Calculated properties

r²SCAN gives La2MgAl7 in P-4m2, tetragonal a reflectivity at 450 nm of 63 %, a reflectivity at 550 nm of 59 %, a reflectivity at 633 nm of 60 % and a reflectivity at 650 nm of 60 %.

r²SCAN+rVV10 predicts that Cs2Rb2BeSb2 in R-3m, rhombohedral has an atomic volume of 46.4 Å^3/atom.

r²SCAN+rVV10 predicts that C20H18N4O12S2 in P-1, triclinic has a S-site Vzz of 2.11 ×10²¹ V/m², an electric field gradient asymmetry η at the sulfur nucleus of 0.74, a magnitude of CQ(S) of 3.54 MHz and a highest zero-field quadrupole resonance frequency of the S nuclei of 1.92 MHz.

r²SCAN predicts that Ta3W2Ir in P4/mmm, tetragonal has a mean imaginary part of the interband dielectric function from 800 to 2500 nm of 53.

r²SCAN gives NdB3O6 in C2/c an atomic volume of 10.2 Å^3/atom. Experimentally, it has a volume of 10.18 Å³/atom (diffraction).

r²SCAN+U gives BaUO3 in Imma a U–O nearest-neighbor distance of 2.26 angstrom and a Ba–O nearest-neighbor distance of 2.70 angstrom.

r²SCAN+rVV10 predicts that Cs2Rb3TlCl6 in C2/m, monoclinic has an energy separation ΔE to the next valence band of 0.60 eV.

r²SCAN predicts that BaRhIr2Ga4 in R-3m, rhombohedral has a density of states at the Fermi level with spin-orbit coupling of 0.40 per eV per atom.

r²SCAN+U gives Tl2MoCl2F4 in C2/m, monoclinic a Tl-site Vzz of 6.35 ×10²¹ V/m², an electric field gradient asymmetry η at the thallium nucleus of 0.81, a Mo-site Vzz of -5.05 ×10²¹ V/m², an electric field gradient asymmetry η at the molybdenum nucleus of 0.75, a magnitude of CQ(Mo) of 2.68 MHz and a highest zero-field quadrupole resonance frequency of the Mo nuclei of 0.740 MHz.

r²SCAN+rVV10 predicts that C8H18N4O3 in C2/c, monoclinic has an atomic volume of 7.3 Å^3/atom.

r²SCAN+rVV10 gives Na2TcI8 in C2/m, monoclinic an electron effective mass parallel to the layers of 11 m_0, a conduction-band density-of-states effective mass of 8.6 m_0, a Nc at 300 K of 6.3e+20 cm⁻³, a ΔE to next CB (same spin) of 0.11 eV, a hole effective mass of 0.93 m_0 and a hole mass mh along the layers of 1.4 m_0.

r²SCAN gives CdVSbO6 in P-31c, trigonal a me* of 1.30 m_0.

r²SCAN+rVV10 predicts that Ba2Zn in I4/mmm, tetragonal (remark: metallic, and in good metals electrons carry most of the heat) has an electronic part of the thermal conductivity (WF law, r2SCAN, 300 K) of 16 W/(m·K), a K/G of 1.64, a longitudinal sound velocity of 2.53 km/s, a transverse wave speed cT of 1.47 km/s, an average acoustic velocity of 1.63 km/s, a Debye temp. of 139 K and a κL,min of 0.25 W/(m·K).

r²SCAN+U predicts that NiCoV4O12 in P1 has a magnitude of CQ(Co) of 88.2 MHz and a highest zero-field quadrupole resonance frequency of the Co nuclei of 18.8 MHz.

GW (G₀W₀@r²SCAN) gives Ba2MnTaO6 in I4/mmm, tetragonal a computed direct gap Eg^dir of 2.50 eV, a computed Eg (with SOC) of 2.23 eV, a QP weight at the VBM of 0.75 and a quasi-particle pole strength at the conduction band bottom of 0.70.

r²SCAN+rVV10 predicts that BaLa2P in R3m, rhombohedral has a net spin moment of 0.00 μ_B/atom.

r²SCAN predicts that RbV2O4(IO3)3 in Ima2, orthorhombic has a mean Bader basin volume V_Bader of Rb of 27.9 Å^3, a mean Bader basin volume V_Bader of V of 6.5 Å^3, a mean Bader basin volume V_Bader of I of 15.3 Å^3 and a mean Bader basin volume V_Bader of O of 15.3 Å^3.

r²SCAN+rVV10 predicts that C30H22Fe2N4O4 in P-1 has a computed Eg of 3.14 eV.

r²SCAN gives Zr2BiP in P63/mmc a per-atom electron population of the occupied P(3p) states of 3.7 and an occupied P 3p band center relative to the Fermi level of -4.05 eV.

r²SCAN predicts that Gd2HfS5 in Pnma, orthorhombic has a K/G of 1.84, a longitudinal sound velocity of 4.83 km/s, a transverse wave speed cT of 2.71 km/s, an average acoustic velocity of 3.02 km/s, a Debye temp. of 328 K and a κL,min of 0.76 W/(m·K).

r²SCAN+rVV10 gives C13H14OS in P-1, triclinic a C–H nearest-neighbor distance of 1.08 angstrom, a shortest C–C distance of 1.35 angstrom, a C–O nearest-neighbor distance of 1.36 angstrom and a C–S nearest-neighbor distance of 1.65 angstrom.

r²SCAN gives Pt6BBi2 in C2/m, monoclinic an unscreened plasma energy of the conduction electrons of 3.45 eV, a minimum unscreened ħω_p over polarizations of 3.33 eV, a lowest volume plasmon energy Ep of 13.28 eV, a solar absorptance of an opaque sample of 39 %, a visible transmittance T_vis at a film thickness of 10 nm of 14 % and a width of the hyperbolic region of 0.00 eV.

r²SCAN predicts that RbIn5S8 in C2/m, monoclinic has a modulus of elasticity in shear of 16.5 GPa, a Young's modulus (Y) of 44.0 GPa, a Poisson ratio of 0.33, a ρ_calc of 4.50 g/cm^3, a bulk modulus of 43.1 GPa and a universal anisotropic index of 2.3.

r²SCAN+rVV10 shifted to the HSE06 gap predicts that Ca8Bi4H2O in I4/mmm, tetragonal has a computed optical absorption onset relative to Eg of 0.53 eV, an optical absorption edge at 10 μm⁻¹ (direct transitions only) of 2.35 eV, an α_dir(589 nm) of 6.6 per μm and a theoretical maximum power conversion efficiency of a 0.5 μm thick solar cell from direct absorption of 18.7 %.

r²SCAN+rVV10 shifted to the HSE06 gap predicts that BaEuI4 in C2/c has an index of refraction at 589 nm along a principal axis tilted 63° from a of 1.88, a nb(589 nm) of 1.89 and a RI at 589 nm (25° from the c axis) of 1.90.

r²SCAN predicts that Zr2Cr3Mn in C2/m, monoclinic has a Zr-site Vzz of 1.55 ×10²¹ V/m², an electric field gradient asymmetry η at the zirconium nucleus of 0.10, a magnitude of CQ(Zr) of 6.61 MHz, a highest zero-field quadrupole resonance frequency of the Zr nuclei of 1.98 MHz, a Mn-site Vzz of -2.97 ×10²¹ V/m² and an electric field gradient asymmetry η at the manganese nucleus of 0.60.

r²SCAN gives Zr3P in P42/n, tetragonal an elastic stiffness constant C11 of 222 GPa, an elastic stiffness constant C12 of 84.0 GPa, an elastic stiffness constant C13 of 79.4 GPa, an elastic stiffness constant C33 of 227 GPa, an elastic stiffness constant C44 of 64.0 GPa and an elastic stiffness constant C66 of 74.0 GPa.

r²SCAN predicts that K4Sc3RuO8 in R-3m has a me* of 38.00 m_0.

r²SCAN predicts that Co3Ga in Pmmn, orthorhombic has a mean Bader basin volume V_Bader of Co of 11.2 Å^3 and a mean Bader basin volume V_Bader of Ga of 11.7 Å^3.

r²SCAN gives Pt2SnSe3 in P-3m1, trigonal a plasma frequency ωp of 3.67 eV, an rms Fermi velocity ⟨v_F²⟩^(1/2) of 4.73 ×10⁵ m/s, an electrical resistivity times electron MFP of 19.2 ×10⁻¹⁶ Ω m², a plasma frequency along the direction where it is lowest of 3.21 eV, a maximum plasma energy ħω_p of 3.88 eV and a resistivity–mean free path product along the best axis of 17.5 ×10⁻¹⁶ Ω m².

r²SCAN+U+rVV10 gives RbSrMnCl5 in C2/c, monoclinic a per-atom electron population of the occupied Rb(4p) states of 6.0, a band center ε_4p − E_VBM of occupied Rb states of -8.81 eV, a per-atom electron population of the occupied Mn(3d) states of 5.2, a band center ε_3d − E_VBM of occupied Mn states of -2.32 eV, a per-atom electron population of the occupied Cl(3p) states of 5.7 and a band center ε_3p − E_VBM of occupied Cl states of -1.57 eV.

r²SCAN predicts that FeCu5Au6 in Immm, orthorhombic has a Fe-site Vzz of 2.83 ×10²¹ V/m² and an electric field gradient asymmetry η at the iron nucleus of 0.20.